DFT results

Q: What does PBE give for Cd<sub>3</sub>Zn<sub>3</sub>S<sub>5</sub>Te in #156?
A: The a is 4.100 Å and the unit-cell parameter c is 20.15 Å.

Q: What does PBEsol give for a neutral Al-on-In antisite defect in ordered In<sub>0.5</sub>Al<sub>0.5</sub>Sb in #156 (supercell size: 36 atoms)?
A: The avg. 1NN radial relaxation around the defect (+ outward, − inward) is -0.115 Å and the maximum displacement of a host atom from its unrelaxed position is 0.122 Å.

Q: What does PET-OMat-S (machine-learned potential) give for AlGa<sub>3</sub>As<sub>2</sub>N<sub>2</sub> in #42?
A: The formation enthalpy is -0.25 eV atom⁻¹.

Q: What does PBE+D3(BJ) give for an atomically thin sheet of Bi<sub>2</sub>Sb<sub>2</sub>Se<sub>3</sub>Te<sub>3</sub> in #8 (1 ML)?
A: The calculated VBM–CBM gap is 0.90 eV.

Q: What does PBE give for the (100) ordered TiSi<sub>0.5</sub>Ge<sub>1.5</sub> surface in #5 (film thickness 4.3 Å)?
A: The surface energy is 1.19 J/m².

Q: What does LDA give for neutral B in an interstitial position in HfZrTiN<sub>3</sub> in #156 (24-atom cell, chemical potentials of the pure elements)?
A: The E<sub>f</sub> is 5.70 eV.

Task: estimate the SevenNet-l3i5 (machine-learned potential) result for Co<sub>3</sub>Ir<sub>6</sub>Ag<sub>2</sub>Cu in #6.
Answer: formation enthalpy 0.13 eV atom⁻¹

Q: What does r2SCAN+D3(BJ) give for an atomically thin sheet of VSe<sub>2</sub> (vanadium diselenide) in #164 (3-layer-thick film)?
A: The N(E) within ~0.2 eV of E<sub>F</sub> is 0.776 states/eV per atom.

Q: What does HSE06@PBE give for the (110) surface of zinc-blende SiGe in F-43m (7.9 Å film, hydrogen-capped)?
A: The ionization energy is 4.95 eV.

Task: estimate the PBE+D3(BJ) result for the (11-20) Al<sub>2</sub>NP surface in #160 (film thickness 3.4 Å) (remark: doubtful: it includes the strain energy of another functional's geometry).
Answer: surface energy 0.73 J/m²

Measurements on bulk GeP (C2/m) find a band gap of 0.9 eV.
Task: estimate the HSE06@PBE result for an atomically thin sheet of GeP (germanium phosphide) in #12 (3-layer-thick film).
Answer: calculated VBM–CBM gap 0.99 eV

Q: What does PBEsol give for the (0001) surface of Au2InGa2 in P63/mmc (12.8 Å film)?
A: The surface energy is 0.81 J/m².